First-principles data

With RS-DDH, we obtain for α-Bi2O5Se (space group Aem2, No. 39) (under biaxial strain of -0.8% in the (100) plane) a calculated lowest direct bandgap of 4.514 eV.
With LDA, we obtain for As4O7 (space group P-1) a calculated lowest direct bandgap of 2.415 eV.
Calculations on ordered Ga0.25Al0.75N (space group P-4m2, No. 115) with sX-LDA yield a calculated lowest direct bandgap of 4.310 eV. Experiment gives Ga0.25Al0.75N (alloy, wurtzite, P63mc) a band gap of 5.25 eV (film, 300 K, deep-UV photoluminescence).
With optB86b-vdW, we obtain for Ag2HgGeS4 (space group I-42m) (-1% biaxial strain in the (001) plane) a calculated lowest direct bandgap of 0.244 eV.
With PBEsol+D3(BJ)-ATM, we obtain for ordered BeS0.5Se0.5 (space group I-42d, No. 122) (at a pressure of 8 GPa) a calculated lowest direct bandgap of 2.479 eV.
With LDA, we obtain for Br6Cs2LiSb (space group Fm-3m, No. 225) a calculated lowest direct bandgap of 2.716 eV.
Calculations on NaScTe2 (space group P-421m, No. 113) with HSE06 yield a calculated lowest direct bandgap of 1.345 eV.
With HSE06, we obtain for N2OTi2 (space group I4/mmm, No. 139) a calculated lowest direct bandgap of 2.127 eV.
With TASK, we obtain for rhombohedral Ba2BiO6Sb (+2% biaxial strain in (0001), no Poisson relaxation) a calculated lowest direct bandgap of 3.709 eV.
Calculations on AsF4Tl (space group C2, No. 5) with r²SCANh yield a calculated lowest direct bandgap of 5.670 eV.
With r2SCAN, we obtain for antiperovskite Ca3SnO (space group Pm-3m) (+1.5% biaxial strain in the (111) plane) a calculated lowest direct bandgap of 0.169 eV.
With CAM-B3LYP, we obtain for LuO2 (space group C2/m) a calculated lowest direct bandgap of 9.309 eV.
With PBEsol, we obtain for Mg3N6TiZr2 (space group C2/m, No. 12) a calculated lowest direct bandgap of 1.304 eV.
Calculations on RbScTe2 (space group R-3m, No. 166) (-1% [1-100] uniaxial strain) with DD-RSH-CAM+SOC yield a calculated lowest direct bandgap of 2.284 eV.
With DSH, we obtain for Au3S3SeV (space group R3m, No. 160) a calculated lowest direct bandgap of 2.036 eV.
Calculations on ordered Cd0.4Hg0.6Se (space group R3m, No. 160) with HSE06 yield a calculated lowest direct bandgap of 0.336 eV.